How well do first-principles methods describe alpha-Ta3P?

Density. Experiment gives 14.746 g/cm³ (X-ray). Calculations give 14.68 g/cm³ with DFT-r2SCAN.

Volume. Measurements give 16.15 Å³/atom (diffraction). Calculations give 16.23 Å³/atom with DFT-r2SCAN.